{"compound": "InGaSSe2", "space_group": "Cc", "method": "r2SCAN meta-GGA", "minimum first-shell distance around Ga [Å]": 2.210, "distance from gallium to the furthest atom in its first coordination sphere [Å]": 2.464}
{"compound": "ScHf2N", "space_group": "Cmmm", "system": "on the lattice of ScTi2N", "method": "HSE06 hybrid DFT", "average DOS within approximately ±0.2 eV of the Fermi level [states/eV per atom]": 0.602, "⟨v_F⟩ [10⁵ m/s]": 4.506}
{"compound": "CoNi7", "space_group": "Cmmm", "method": "r2SCAN meta-GGA", "average DOS within approximately ±0.4 eV of the Fermi level [states/eV per atom]": 1.171}
{"compound": "RbCrS2", "space_group": "R3m", "system": "+2% biaxial strain in the (10-10) plane, other dimensions held", "method": "SevenNet-l3i5 (machine-learned potential)", "total energy per atom referenced to zero strain [meV atom⁻¹]": 6.644, "mean biaxial stress (tension positive) [GPa]": 2.336}
{"compound": "CdAl2S4", "space_group": "R-3m", "system": "on the lattice of MgAl2S4", "method": "GW (G₀W₀@r2SCAN)", "computed E_g [eV]": 2.72, "experiment": "unstrained CdAl2S4 (tetragonal, I-4): band gap = 4.2 eV (approximate)"}
{"compound": "InGa3N3As", "space_group": "Cm", "system": "+1% biaxial strain in the (010) plane", "method": "HISS", "average volume per atom [Å³/atom]": 14.6}
{"compound": "RhNiCu6", "space_group": "P4/mmm", "method": "DFT (PBEsol)", "C33 [GPa]": 222.1, "C44 [GPa]": 92.53, "Poisson's ratio (Hill)": 0.371}
{"compound": "ordered In0.25Ga0.5Al0.25As", "space_group": "Pmm2", "system": "-0.8% biaxial strain in the (001) plane", "method": "r2SCAN+D3(BJ)", "total energy per atom referenced to zero strain [meV atom⁻¹]": 1.079, "mean biaxial stress (tension positive) [GPa]": -0.915}
{"compound": "PtCd2In", "space_group": "P4/mmm", "method": "DFT (PBEsol)", "direction-averaged ρλ [10⁻¹⁶ Ω m²]": 10.21, "ρλ perpendicular to the c-axis [10⁻¹⁶ Ω m²]": 10.15, "c-axis resistivity scaling figure of merit (ρ_0λ) [10⁻¹⁶ Ω m²]": 10.33, "Poisson's ratio (Hill)": 0.409, "v_L (polycrystal) [km/s]": 3.389, "isotropic aggregate V_S [km/s]": 1.332}
{"compound": "BaCu3O4", "space_group": "Cmmm", "system": "+3% biaxial strain in the (010) plane", "method": "DFT (PBEsol)", "average volume per atom [Å³/atom]": 15.3, "experiment": "unstrained BaCu3O4 (Cmmm): volume = 14.80 Å³/atom (diffraction)"}
{"compound": "RuPdP", "space_group": "F-43m", "method": "PBEsol+DMFT", "maximum dynamically screened moment of a d shell in the paramagnetic state [μB]": 0.055, "largest instantaneous d-shell magnetic moment [μB]": 1.477, "effective mass enhancement": 1.134}
{"compound": "ZnTiN2", "space_group": "I-42d", "method": "r2SCAN meta-GGA", "remark": "without LO-TO splitting", "highest Γ-point phonon frequency [cm-1]": 771}